DFT results

Formula & Space group & System & experiment & Method & Calculated smallest direct gap [eV] \\
\hline
Zn₃In₂S₆ & P3m1 & +1.2% isotropic strain within the (0001) plane & unstrained Zn3In2S6 (P3m1): band gap 2.8 eV (optical absorption) & PBE+D3(BJ) & 0.216 \\
LiHS & Ama2 & under +4.5% shear between [001] and [010] & - & GW (G₀W₀@PBE) & 5.775 \\
rock-salt LiCl & Fm3̄m & - & band gap 9.4 eV (NaCl structure) & rSCAN & 7.231 \\
ordered TiPtGe₀.₅Si₀.₅ & P4̄m2 & +1.5% isotropic strain within the (001) plane & - & GW (G₀W₀@PBE) & 1.232 \\
LuAlHfO₅ & Amm2 & under an applied pressure of 4 GPa & - & mBJ & 5.403 \\
HfZr2SnS8 & I-4 & at 1 GPa & - & HSE06@PBE & 2.236 \\
GeSi2O6 & C2 & - & - & SCAN & 5.346 \\
AlBAs₂ & I2₁2₁2₁ & uniaxial strain ∥ [001]: -3% & - & HSE06@PBE & 1.209 \\
KF & Fm-3m & at 7.5 GPa & KF (rocksalt, Fm-3m) at ambient pressure: band gap 10.7 eV & DFT-PBE & 7.101 \\
Rb2PtC2 & P-3m1 & - & - & HSEsol & 1.704 \\
ordered Rb₀.₅K₀.₅AlF₄ & Cmmm & - & - & HSE06@PBE & 9.523 \\
CaAl₂ZrO₆ & R32 & - & - & revPBE & 3.789 \\
YGaAl₂N₄ & Pmmm & - & - & HSE03 & 3.103 \\
Cs₂Pt₃S₂Se₂ & Fmm2 & +1% isotropic strain within the (001) plane & - & DFT-PBEsol & 1.474 \\
BiSbS₃ & Cc & - & - & DFT-PBEsol & 0.941 \\
InGaO3 & R32 & -2.4% biaxial strain in the (0001) plane & unstrained InGaO3 (β-Ga2O3 type, C2/m): band gap 3.3 eV (approximate) & HSE06@PBE & 3.164 \\
ordered Ge₀.₂₅Si₀.₇₅O₂ & C2 & uniaxial strain ∥ [010]: +1.2% & - & HSE06@PBE & 6.721 \\
cubic BaTiO3 & Pm-3m & -1.2% biaxial strain in the (001) plane & unstrained BaTiO3 (Pm-3m): band gap 3.41 eV (thermal gap from high-temperature equilibrium conductivity (above 600 C), conductivity minimum vs PO2) & DFT-PBE & 1.861 \\
ordered NaBr₀.₇₅Cl₀.₂₅ & Pm3̄m & under an applied pressure of 0.5 GPa & - & GW (G₀W₀@PBEsol) & 6.995 \\
ordered In₀.₂₅Al₀.₇₅P & P3m1 & +1% isotropic strain within the (112̄0) plane & - & PBEsol0 & 3.014 \\
CdZn3S2Te2 & Cmm2 & +1% biaxial strain in the (010) plane & - & DFT-PBE & 0.747 \\
In4AlAs5 & I-4m2 & - & - & hybrid DFT (HSE06) & 0.860 \\
cubic perovskite SrTiO₃ & - & - & smallest direct gap 3.77 eV (cubic perovskite, single crystal, 300 K, spectroscopic ellipsometry) & TASK & 3.049 \\
InF₃ & R3̄c & - & band gap 8.2 eV & hybrid DFT (HSE06) & 6.172 \\
Cd2ZnSTe2 & Imm2 & +1% biaxial strain in the (001) plane & - & DFT (LDA) & 0.577 \\
ordered In₀.₅Al₀.₅P₀.₅Sb₀.₅ & Pmm2 & -0.75% isotropic strain within the (010) plane & - & hybrid DFT (HSE06) & 0.781 \\
Cs4RhAgC4 & P-3m1 & - & - & HSE06@PBE & 1.765 \\
Ga₂AlSb₃ & Pm & uniaxial strain ∥ [001]: +1% & - & HSE06@PBE & 0.881 \\
LaYO₃ & P3m1 & - & - & PBE0@PBE & 6.997 \\
GaAlBN₃ & P3m1 & under an applied pressure of 8 GPa & - & WC & 3.408 \\
CdSn₃O₄ & P4mm & - & - & DFT (r2SCAN) & 1.526 \\
Mo2S3Se & - & sheet & - & HSE06@PBE & 2.066 \\